Simulation summary

r²SCAN+rVV10 run on Zn(OH)Br (Pna21) (remark: without LO-TO splitting) finished: highest-frequency Γ mode without LO–TO splitting = 3749 cm⁻¹
r²SCAN run on PaO2(IO3) (Pna21, orthorhombic) (remark: without LO-TO splitting) finished: highest-frequency Γ mode without LO–TO splitting = 857 cm⁻¹
HSE06 run on LiMoO3F (C2/m, monoclinic) (remark: without LO-TO splitting) finished: highest-frequency Γ mode without LO–TO splitting = 1056 cm⁻¹
r²SCAN run on ThGeMoO7 (R3m, rhombohedral) (remark: without LO-TO splitting) finished: highest-frequency Γ mode without LO–TO splitting = 991 cm⁻¹
r²SCAN+rVV10 run on NaAlPo2 (I4/mcm, tetragonal) (remark: without LO-TO splitting) finished: highest-frequency Γ mode without LO–TO splitting = 309 cm⁻¹
r²SCAN+rVV10 run on BiB3O6 (bismuth triborate) (C2, monoclinic) (remark: without LO-TO splitting) finished: highest-frequency Γ mode without LO–TO splitting = 1374 cm⁻¹ [observed: highest zone-centre phonon = 1484 cm⁻¹ (single crystal, 300 K, polarized infrared reflectivity)]
r²SCAN+rVV10 run on Cu2CdGeS4 (copper cadmium germanium sulfide) (Pc, monoclinic) (remark: without LO-TO splitting) finished: highest-frequency Γ mode without LO–TO splitting = 382 cm⁻¹ [observed: Cu2CdGeS4 (Pmn21): highest zone-centre phonon = 388 cm⁻¹ (powder, 295 K, micro-Raman)]
HSE06 run on CaNb2O6 (calcium metaniobate) (P-3, trigonal) (remark: without LO-TO splitting) finished: highest-frequency Γ mode without LO–TO splitting = 797 cm⁻¹ [observed: CaNb2O6 (Pbcn): highest zone-centre phonon = 904 cm⁻¹ (powder, FT-Raman at room temperature)]